{"compound": "CdCu₂O₄Sn", "space_group": "No. 12", "method": "MACE-MPA-0+D3(BJ) (machine-learned potential)", "mean atomic volume [A^3/atom]": 14.3}
{"compound": "CuGaO₄Si", "space_group": "No. 12", "method": "r²SCAN", "ΔE_f [eV atom⁻¹]": -1.88}
{"compound": "O₂PbSn", "space_group": "No. 160", "method": "GGA-PBEsol", "mean atomic volume [A^3/atom]": 18.0}
{"compound": "Mo₂Nb₂O₁₁", "space_group": "No. 166", "method": "r2SCAN+D3(BJ)-ATM", "electron effective mass m* [m_0]": 0.70}
{"compound": "Al₂LuO₆Y", "space_group": "No. 155", "method": "LAK", "mean atomic volume [A^3/atom]": 10.2}
{"compound": "HfN₂Ru", "space_group": "No. 156", "method": "LDA", "remark": "doubtful: the cells may differ in a second way, such as a distortion that only some of them made, so their differences needn't come from the stated change", "density of electronic states g(E) within roughly 0.2 eV on either side of the Fermi level [states/eV per atom]": 0.259}
{"compound": "BC₂N", "space_group": "No. 17", "method": "GGA-PBE", "mean atomic volume [A^3/atom]": 5.9}
{"compound": "antiperovskite InNSm₃", "method": "r2SCAN+D3(BJ)", "calculated band gap E_g [eV]": 0.00}
{"compound": "Ga₂Pt₂Y", "space_group": "No. 139", "system": "-4.5% biaxial strain in the (110) plane", "method": "GGA-PBE", "strain perpendicular to the (110) plane [%]": 11.06}
{"compound": "Ga₃Lu", "space_group": "No. 221", "method": "PET-OMat-S (machine-learned potential)", "mean atomic volume [A^3/atom]": 18.9, "expt.": "volume 18.11 Å³/atom (diffraction)"}
{"compound": "Hf₂SSe₃", "space_group": "No. 5", "method": "GGA-PBEsol", "mean atomic volume [A^3/atom]": 30.5}
{"compound": "cesium silver antimony chloride double perovskite", "space_group": "No. 225", "method": "r²SCAN", "D_calc [g/cm3]": 3.845, "⟨d_NN⟩ [Å]": 2.881, "cell length a [Å]": 10.70, "Cl-site bond length averaged over the 2 nearest neighbours [Å]": 2.674, "expt.": "a = 10.713 Å (powder X-ray diffraction)"}
{"compound": "HfO2", "space_group": "P3221", "method": "HSE06@PBE", "calculated band gap E_g [eV]": 6.03, "expt.": "HfO2 (phase not stated): band gap 5.8 eV"}
{"compound": "Pb2TeS", "space_group": "R-3m", "system": "+3% biaxial strain in the (0001) plane, other dimensions held", "method": "GW (G₀W₀@PBE)", "calculated band gap E_g [eV]": 0.98}
{"compound": "BGa₄N₆Y", "space_group": "No. 156", "method": "r²SCAN", "remark": "doubtful: it includes the strain energy of another functional's geometry", "ΔE_f [eV atom⁻¹]": -0.55}
{"compound": "Cl₃F₃Lu₂", "space_group": "No. 187", "method": "r2SCAN+rVV10", "mean atomic volume [A^3/atom]": 16.1}